Computed values

HSE03 run on Cu2CdSiS4 (space group Pmn21), Co substituting for Si, 1 in 4 finished: calculated largest E_g near the Fermi energy = 1.744 eV, calculated HOMO-LUMO gap = 0.000 eV, net spin magnetization integrated over the cell = 1 μB, maximum local spin moment = 2.216 μB [observed: undoped Cu2CdSiS4 (Pmn21): optical gap = 2.52 eV (at an unstated temperature, by diffuse reflectance spectroscopy)]
TM run on Ti-Pd compound TiPd7 (space group No. 225), neutral vacant titanium site (VTi), Ti-rich limit, 32-atom supercell (remark: doubtful: it includes the strain energy of another functional's geometry) finished: formation energy E_f = 3.24 eV
r²SCAN run on Cr-Ir compound CrIr3 (space group No. 221), (311)-oriented surface, 4.6 Å thick layer (remark: doubtful) finished: average nearest-neighbor distance ⟨d_NN⟩ = 2.535 Å, geometric slab thickness excluding atomic radii = 3.468 Å, minimum nearest-neighbour distance = 2.509 Å
r²SCAN+rVV10 run on Cs2NiBr5 (cesium nickel bromide) (space group No. 107), (100)-oriented surface, 18.8 Å thick layer finished: valence band maximum below the vacuum level = 6.29 eV